First-principles data

| Formula | Symmetry | Case | Functional | Remark | Result | experiment |
|---|---|---|---|---|---|---|
| AtIBr2 | Cmc21, No. 36 | at p = 4 GPa | MGGAC | - | calculated smallest direct gap 1.267 eV | - |
| Sc2ZnSb4 | P-4m2, No. 115 | +1.6% biaxial strain in (001), no Poisson relaxation | r²SCAN | - | half-trace of the in-plane stress tensor (compression negative) 2.644 GPa | - |
| HfTi3Si2C6 | P3m1, No. 156 | - | r²SCAN | - | volume 12.6 A^3/atom | - |
| VSiC2 | P3m1, No. 156 | +1% strain applied along the [11-20] axis | MACE-MPA-0 (machine-learned potential) | - | strain energy per atom 0.795 meV per atom; uniaxial stress (tension positive) 2.314 GPa | - |
| YWP3 | Cmcm, No. 63 | - | SevenNet-l3i5 (machine-learned potential) | doubtful: it relaxed to a cell whose proportions differ from the given one's by over 8% | bulk modulus K 79 GPa | - |
| chalcopyrite ZnGeAs2 | I-42d | +1% biaxial strain in the (100) plane | HSE06 | - | volume 23.0 A^3/atom | unstrained ZnGeAs2 (I-42d): volume 22.40 Å³/atom (diffraction) |
| CoPt5Cu4 | P4/mmm, No. 123 | - | EAM (force field) | - | bulk modulus K 201 GPa | - |
| Tl2TeCl4I2 | I4/m, No. 87 | - | PET-OMat-S (machine-learned potential) | - | wavenumber of the lowest-lying optical phonon at the Brillouin zone centre (negative if imaginary) 15.88 cm^-1 | - |